TiNbSi2As2 (space group P4mm) by rev-vdW-DF2 => formation energy from the elements -0.61 eV atom⁻¹
MgSrF2 (space group R-3m) by PBEsol (remark: without LO-TO splitting) => highest Γ-point phonon frequency 306 cm^-1
Li3AgSi2O6 (space group P21) by r2SCAN => calculated smallest valence-to-conduction band gap at the same k-point 2.811 eV
Cs2H2FBr3 (space group Fmm2), on the lattice of Cs2H2FCl3 by HSE06 => calculated smallest valence-to-conduction band gap at the same k-point 5.291 eV
CaPdCu4 (space group F-43m) by HISS => lowest ω_opt(Γ) (< 0 if imaginary) 82.38 cm^-1
SnPb3S8 (space group P422) by PBEsol => incompressibility 60 GPa
LaPdGeN (space group P4/nmm) by MACE-MPA-0 (machine-learned potential) => incompressibility 98 GPa
Al2TeSSe (space group Cc), on the lattice of Ga2TeSSe by SCAN0 => calculated electronic band gap 4.23 eV
CsMgAgTe2 (space group I-4m2) by PBEsol => formation energy from the elements -0.79 eV atom⁻¹
chalcopyrite silver gallium telluride by WC => calculated smallest valence-to-conduction band gap at the same k-point 0.232 eV [expt.: band gap = 1.35 eV (chalcopyrite)]
InPd (space group P6_3/mmc) by MACE-MPA-0 (machine-learned potential) (remark: without LO-TO splitting) => highest Γ-point phonon frequency 158 cm^-1
Si2Ge3C (space group Cm) by HSE06 => average DOS within approximately ±0.2 eV of the Fermi level 0.030 states/eV per atom
AuSn (space group P-6m2), on the lattice of AuAl by r2SCAN => lowest ω_opt(Γ) (< 0 if imaginary) 153.1 cm^-1
Cd2Hg2SeTe3 (space group P3m1) by LDA => modulus of rigidity (Hill average) 14.16 GPa, E_VRH 38.64 GPa, single-crystal elastic constant C11 66.99 GPa, single-crystal elastic constant C12 40.42 GPa, single-crystal elastic constant C13 32.80 GPa, single-crystal elastic constant C33 80.01 GPa
In5Al2P4As3 (space group R3m), +0.8% biaxial strain in the (0001) plane by r2SCAN (remark: without LO-TO splitting) => highest Γ-point phonon frequency 434 cm^-1
K2CaTe2 (space group Ibam) by HSE06 => calculated smallest valence-to-conduction band gap at the same k-point 3.253 eV
WTiSiGe3 (space group Amm2) by HSE06 (remark: doubtful: it includes the strain energy of another functional's geometry) => formation energy from the elements -0.18 eV atom⁻¹
Ba5In (space group P4/mmm), +1.2% biaxial strain in the (100) plane by r2SCAN => lattice parameter c 18.44 Å, theoretical density 3.790 g cm⁻³, average nearest-neighbor distance 4.003 Å, minimum first-shell distance around Ba 3.675 Å, maximum distance from Ba to its first-shell neighbors 4.814 Å, εzz (z normal to the (100) plane) -0.364 %
Sb4Se3 (space group R-3m) by rVV10 => formation energy from the elements -0.18 eV atom⁻¹
ordered Sn0.1Si0.3Ge0.6 (space group Cm), +2.25% shear strain between [010] and [100] by GFN1-xTB (tight binding) => strain energy 1.043 meV per atom, shear stress component 0.611 GPa
Mg2SiGeSb4 (space group I-4) by r2SCAN+rVV10 => formation energy from the elements -0.10 eV atom⁻¹
MgCd6Se6Te (space group R3m) by LDA => CBM effective mass 0.05 m_0
Sn2Ge3S2Te3 (space group Cm), +1% uniaxial strain along [100] by PBEsol => calculated electronic band gap 0.32 eV
Rb2TaNbS6 (space group Imm2) by PBEsol => harmonic mean of the directional hole effective masses 0.932 m_0, modulus of rigidity (Hill average) 10.97 GPa, E_VRH 29.24 GPa, Voigt-Reuss-Hill Poisson ratio ν_VRH 0.332, polycrystalline longitudinal sound velocity 3.276 km s⁻¹, speed of sound (shear waves, polycrystal) 1.642 km s⁻¹
zinc-blende cadmium telluride by bond-order (force field) => cell volume per atom 34.1 A^3/atom [expt.: volume = 34.01 Å³/atom (diffraction)]
K2MgGeSe4 (space group I-42m), +1.2% biaxial strain in the (110) plane by r2SCAN => lowest ω_opt(Γ) (< 0 if imaginary) 77.68 cm^-1, average ε∞ 4.640, directionally averaged long-wavelength refractive index 2.154
KZn4P2As (space group P4/mmm) by MACE-MPA-0+D3(BJ) (machine-learned potential) => lowest ω_opt(Γ) (< 0 if imaginary) 56.13 cm^-1
CsRb2KS2 (space group P-4m2), +3.6% uniaxial strain along [100], other dimensions held by r2SCAN => strain energy 3.958 meV per atom, σ_uniaxial (tensile > 0) 0.868 GPa
ZnCdSi2As4 (space group I-4) by PET-MAD-S 1.6+D3(BJ) (machine-learned potential) => single-crystal elastic constant C44 51.94 GPa, Voigt-Reuss-Hill Poisson ratio ν_VRH 0.262, polycrystalline longitudinal sound velocity 4.964 km s⁻¹, speed of sound (shear waves, polycrystal) 2.817 km s⁻¹, Debye temperature from elastic constants 331.1 K
YBiO2F2 (space group P-4m2) by optB88-vdW => formation energy from the elements -3.09 eV atom⁻¹
HgPbZn3S3Te2 (space group Cm) by r2SCAN => cell volume per atom 26.5 A^3/atom
Ti2AlC (space group R-3m) by MS2 => formation energy from the elements -0.71 eV atom⁻¹